When GaAl5N5P (R3) is calculated with r²SCAN, the onset of strong absorption (10 per μm) is 4.339 eV, the reflectance at 589 nm is 17.07 %, the refractive index at 589 nm is 2.408, the extinction coefficient at 589 nm is 0.000, the refractive index at 193 nm is 3.025 and the extinction coefficient at 193 nm is 1.140.
We ran GGA-PBEsol on the (11-20) face of AuLiC2 (P-6m2) (thickness t = 9.4 Å) and found that its electron affinity is 4.8 eV.
We ran GGA-PBEsol on the (0001) face of CuCo2Sc4 (R-3m) (thickness t = 14.1 Å) and found that its density of states within about 0.2 eV of the Fermi level is 0.778 states/eV per atom.
When the (001) surface of LaIrIn4 (Pmma) (14.9 Å film) is calculated with r²SCAN, the density of states within about 0.2 eV of the Fermi level is 0.399 states/eV per atom.
When the (001) face of Cu6PdPt5 (P2/m) (thickness t = 19.5 Å) is calculated with r²SCAN+D3(BJ)-ATM, the density of states within about 0.2 eV of the Fermi level is 0.834 states/eV per atom.
When the (100) face of Pd3Pt2Fe4 (C2/m) (thickness t = 12.0 Å) is calculated with GGA-PBEsol, the net magnetic moment is 1.6 μB per atom.
We ran r²SCAN on neutral oxygen in an interstitial position in SnPd14Zr (P4/mmm) (supercell size: 32 atoms) and found that its largest shift of a host atom is 0.403 Å.
We ran HSE on gallium replacing aluminum (site 4 of 6) in Al12Co7 (P-1) (1/24 substitution) and found that its density of states within about 0.4 eV of the Fermi level is 0.297 states/eV per atom.
We ran r²SCAN+D3(BJ) on the (110) face of MnP-type IrSi (Pnma) (thickness t = 7.0 Å) and found that its work function is 4.9 eV. In the lab, IrSi (Pnma) shows a work function of 5.08 eV (photoemission in UHV).
When a neutral vacancy on the nitrogen sublattice (next to 1 Al and 3 In) in AlIn4ScN6 (C2) (36-atom supercell, elemental reference states) is calculated with BLYP (remark: doubtful: it includes the strain energy of another functional's geometry), the formation energy is 1.8 eV.
We ran DFT-LDA on the (110) surface of Cs2SiH6 (Fm-3m) (8.9 Å film) and found that its ionization potential is 3.8 eV.
When Al6Ag2As3PTe4 (Fmm2) is calculated with GGA-PBEsol, the volume is 26 Å³ per atom.
When the (10-11) surface of ZrTa2Ir2Ga2 (R-3m) (3.7 Å film) is calculated with HSE, the calculated band gap is 0.0 eV.
We ran optB86b-vdW on hafnium replacing titanium (site 5 of 5) in VTi7Si8 (Pmmm) (14.3% Hf substitution) and found that its density of states within about 0.4 eV of the Fermi level is 0.624 states/eV per atom.
We ran HSE on Ba2Mg4SbAsBi2 (Cm) and found that its mean distance from Sb to its 4 nearest neighbours is 2.916 Å and its mean distance from As to its 4 nearest neighbours is 2.775 Å.
When niobium replacing aluminum (6-fold site) in Al3Pt2 (P-3m1) (1/18 substitution) is calculated with MACE-MPA-0 (machine-learned potential), the substitution energy is 2.3 eV.
When Ca2SrBaSb2O (Imm2) is calculated with MACE-MPA-0 (machine-learned potential), the bulk modulus is 37 GPa.
We ran GGA-PBEsol on the (101) face of Rh2BaGe2 (I4/mmm) (thickness t = 3.9 Å) and found that its work function is 4.3 eV.
When selenium replacing phosphorus in K3BP2 (C2/c) (1/8 substitution) is calculated with r²SCAN (remark: doubtful: the cell isn't fully relaxed), the calculated widest gap near the Fermi level is 1.103 eV and the calculated gap between filled and empty levels is 0.701 eV.
We ran HSE on Cd4ZnS4Te (I-4m2) and found that its calculated smallest direct gap is 1.403 eV.
We ran DFT-LDA on the (010) face of Ni2PtFe4Mn (Cm) (thickness t = 4.1 Å) and found that its work function is 4.2 eV.
We ran r²SCAN on the (110) surface of IrRhCoAl3 (P4mm) (6.2 Å film) and found that its mean distance to the nearest neighbour is 2.505 Å, its distance between the film's outermost nuclei is 4.355 Å and its shortest distance between two atoms is 2.427 Å.
When the (100) face of Zn2BeMgO4 (I-42m) (thickness t = 4.4 Å) is calculated with HSE, the calculated band gap is 1.6 eV.
When a neutral Ti vacancy (site 3 of 3) in ZrTi5C6 (P-3m1) (48-atom cell) is calculated with GGA-PBEsol (remark: doubtful: the cell's symmetry or starting geometry may have kept it from a lower structure), the density of states within about 0.4 eV of the Fermi level is 0.245 states/eV per atom.